Simulation summary

At the rigid-ion Morse (force field) level, SrSc$_2$TiO$_6$ (space group Imm2, orthorhombic) shows an average volume per atom of 12.5 Å3/atom.
At the PBEsol level, ZnSiN$_2$ (space group R3m, rhombohedral) (-1.6% biaxial strain in the (0001) plane) shows an average volume per atom of 10.2 Å3/atom.
At the PBEsol level, CsAgFCl (space group P4/mmm, tetragonal) shows an average volume per atom of 28.9 Å3/atom.
According to r2SCAN, NaLiAg$_2$In$_4$S$_8$ (space group C2, monoclinic) (+1.5% biaxial strain in the (001) plane) has an average volume per atom of 25.1 Å3/atom.
According to GFN1-xTB (tight binding), GeSi$_2$N$_4$ (space group Imma, orthorhombic) (+2.4% uniaxial strain along [100]) has an average volume per atom of 9.6 Å3/atom.
According to SevenNet-l3i5 (machine-learned potential), Hf$_2$Pb$_3$C$_3$Sn$_2$ (space group R3m, rhombohedral) has an average volume per atom of 21.6 Å3/atom.
According to rigid-ion Morse (force field), Zr2GeSiO8 (space group I-4) (+0.8% uniaxial strain along [100]) has an average volume per atom of 10.3 Å3/atom.
At the PBEsol level, SrCu2O3 (space group Cmmm) (at 4.5 GPa) shows an average volume per atom of 12.4 Å3/atom.
At the PBE+D3(BJ) level, Janus SnSSe (space group P3m1, trigonal) (-0.5% biaxial strain in the (0001) plane) shows an average volume per atom of 23.9 Å3/atom.
At the LDA level, Ni$_2$In$_3$ (space group P$\bar{3}$m1, trigonal) (+1% biaxial strain in the (0001) plane) shows an average volume per atom of 17.1 Å3/atom. When unstrained Ni2In3 (P-3m1) is measured, the volume is 17.65 Å³/atom (diffraction).
According to MACE-MPA-0+D3(BJ) (machine-learned potential), CdSnO$_3$ (space group R32, rhombohedral) (+3% biaxial strain in the (11-20) plane) has an average volume per atom of 13.5 Å3/atom.
At the PET-OMat-S+D3(BJ) (machine-learned potential) level, VTaO4 (space group R-3m) shows an average volume per atom of 9.9 Å3/atom.
At the MACE-MPA-0 (machine-learned potential) level, Ni4GeSi3 (space group Amm2) (+0.75% biaxial strain in the (001) plane) shows an average volume per atom of 12.1 Å3/atom.
According to PET-OMat-S (machine-learned potential), Te-I (+0.8% uniaxial strain along [11-20]) (remark: doubtful: it relaxed to a cell whose proportions differ from the given one's by over 8%) has an average volume per atom of 35.3 Å3/atom. When unstrained Te (P3121) is measured, the volume is 34.00 Å³/atom (diffraction).
At the PBE level, Ga$_2$AlP$_2$As (space group P3m1, trigonal) (-2% uniaxial strain along [1-100]) shows an average volume per atom of 21.8 Å3/atom.
At the PBE+D3(BJ) level, ZrSSe (space group R3m, rhombohedral) shows an average volume per atom of 22.9 Å3/atom.